First-principles data

## Ti4InSiC2 (space group P-6m2)
r²SCAN+SOC results
calculated VBM–CBM gap: 0.00 eV

## Ti2WAl2 (space group C2/m), ε_biax = +2.4% in the (001) plane, all other strains zero
DFT-PBEsol results
mean density of states in a window of roughly ±0.2 eV centred on E_F: 0.760 states/eV per atom
strain energy: 19.05 meV atom⁻¹
mean in-plane stress σ_∥ (positive = tensile): 7.548 GPa

## Li2Ge2Te3 (space group C2/m)
DFT-HSE06 results
formation energy: -0.44 eV per atom

## BaAg2AlSe4 (space group I-42m)
DFT-PBEsol results
atomic volume: 25.0 Å3/atom

## C16H48Ge4Tl2P2 (space group P-1)
rVV10 results
remark: doubtful: the cell isn't fully relaxed
formation energy: -0.13 eV per atom

## SrRuTeO6 (space group P312), (0001)-plane biaxial strain: -2.25%
DFT-HSE06 results
net magnetization: 0.22 Bohr magnetons per atom

## C4H6N4O3Se2 (space group P-1), -2.4% biaxial strain in the (100) plane
rVV10 results
atomic volume: 11.1 Å3/atom

## PbI2, sheet
DFT-r2SCAN results
calculated lowest direct band-gap energy E_dir: 3.280 eV

## TaRhCoPt (space group Pmmm)
PBEsol+SOC results
net magnetization: 0.17 Bohr magnetons per atom

## In3GaP2Sb2 (space group Pm)
MN15-L results
mean density of states in a window of roughly ±0.2 eV centred on E_F: 0.064 states/eV per atom

## TaW2C2 (space group R-3m)
optPBE-vdW results
formation energy: -0.26 eV per atom

## Fe2Rh3Pt2 (space group C2/m)
DFT-r2SCAN results
remark: not the ground state
mean bond length between the Fe site and its 12 nearest neighbours: 2.701 Å

## Sc3Ag3VTe8 (space group R-3m)
DFT-HSE06 results
net magnetization: 0.12 Bohr magnetons per atom

## Ag5Cu3 (space group P2/m), +1.6% biaxial strain in the (001) plane, other dimensions held
DFT-r2SCAN results
mean density of states in a window of roughly ±0.2 eV centred on E_F: 0.305 states/eV per atom
strain energy: 6.003 meV atom⁻¹
mean in-plane stress σ_∥ (positive = tensile): 3.795 GPa

## Pb2Mg2SSe3 (space group P4mm), at p = 6 GPa
GLLB-SC results
directional harmonic mean hole mass ⟨1/m_h*⟩⁻¹: 0.313 mₑ

## spinel MgV2O4 (space group Fd-3m)
LDA+SOC results
remark: not the ground state
mean density of states in a window of roughly ±0.4 eV centred on E_F: 0.705 states/eV per atom
largest local magnetic moment (spin contribution): 1.412 μ_B
max. abs. orbital moment on a single atom: 0.034 μ_B
expt.: ordered moment = 0.47 μB (for V, the component along c, at a low temperature, by neutron diffraction, on a single crystal)

## Pb5S2SeTe2 (space group I4mm), (110)-plane biaxial strain: +2.4%
DFT-r2SCAN results
atomic volume: 32.5 Å3/atom

## Cu2Nb2SeS5 (space group Cm)
DFT-r2SCAN results
calculated VBM–CBM gap: 0.00 eV

## strontium bromide (space group R-3m)
rev-vdW-DF2 results
directional harmonic mean hole mass ⟨1/m_h*⟩⁻¹: 0.919 mₑ

## Rb2CaMn2Te4 (space group C2/m)
PET-OMat-S (machine-learned potential) results
atomic volume: 36.0 Å3/atom

## ruthenium tetraphosphide (space group C2221), lattice parameters set to FeP4 values
HSE12 results
calculated VBM–CBM gap: 1.61 eV
expt.: unstrained RuP4 (r, CdP4 type, P21/c): band gap = 0.38 eV (powder, 300 to 500 K, thermal gap, twice the resistivity activation energy, resistivity vs temperature)

## C2H3AuClN (space group P21/m), at p = 1 GPa
r²SCAN+D3(BJ) results
atomic volume: 12.8 Å3/atom

## LiMgCoPb (space group F-43m)
DFT-r2SCAN results
mean density of states in a window of roughly ±0.2 eV centred on E_F: 0.597 states/eV per atom
average Fermi velocity: 2.762 10⁵ m/s
spin polarisation of the electronic states near the Fermi level: -74.68 %

## CuGa2PS2 (space group I-4m2)
DFT (LDA) results
C13: 72.84 GPa
C33: 131.1 GPa
C44: 57.84 GPa
Hill-averaged Poisson ratio: 0.293
polycrystalline P-wave velocity: 5.834 km/s
polycrystalline transverse sound velocity: 3.156 km/s

## B2 MgY (space group Pm-3m)
DFT-r2SCAN results
atomic volume: 27.8 Å3/atom
expt.: volume = 27.65 Å³/atom (diffraction)

## TaHfW4 (space group C2/m), lattice parameters set to TaNbW4 values
N12 results
mean density of states in a window of roughly ±0.2 eV centred on E_F: 0.608 states/eV per atom

## HfFeNiSi2 (space group I-4m2)
PET-OMat-S (machine-learned potential) results
lowest ω_opt(Γ) (< 0 if imaginary): 125.8 cm⁻¹

## Nb3Ir3Ge2Si (space group P-62m)
r²SCAN-L results
remark: doubtful: the average over energy may be far from the value at the Fermi level itself, and can even change the other way
mean density of states in a window of roughly ±0.2 eV centred on E_F: 0.914 states/eV per atom

## Ge5S2Se2Te (space group C2/m)
PET-OMat-S (machine-learned potential) results
lowest ω_opt(Γ) (< 0 if imaginary): -137.2 cm⁻¹

## Ca3Ag3BiP2 (space group P-6)
DFT-PBEsol results
atomic volume: 21.2 Å3/atom

## MnFe3Pb4 (space group R3)
DFT-r2SCAN results
net magnetization: 1.45 Bohr magnetons per atom

## Ge2Sb2Se5 (space group P-3m1), ordered, space group P-3m1, 14% unlike pairs
r²SCAN+rVV10 results
atomic volume: 25.3 Å3/atom